Computed values

crystal & space group & case & theory & volume [Å³/atom] & observed \\
\hline
InGaAsP & #25 & - & MACE-MPA-0 (machine-learned potential) & 25.1 & - \\
YPbPS & #123 & - & PBE & 24.6 & - \\
Bi & #221 & P = 10 GPa & PET-OMAD-S (machine-learned potential) & 28.9 & Bi (R-3m) at ambient pressure: volume 35.39 Å³/atom (diffraction) \\
PFeNi₂O₆ & #146 & - & MACE-MPA-0 (machine-learned potential) & 9.4 & - \\
orthorhombic TiNiSi & - & -1% (001) biaxial strain & PET-OMAD-S (machine-learned potential) & 12.6 & unstrained TiNiSi (Pnma): volume 13.19 Å³/atom (diffraction) \\
CdHgTe2 & P3m1 & at 4 GPa & r2SCAN & 32.7 & - \\
Li₃Bi & #194 & - & r2SCAN & 19.9 & - \\
CsCl-type CsBr & #221 & - & PET-MAD-S 1.6+D3(BJ) (machine-learned potential) & 39.2 & - \\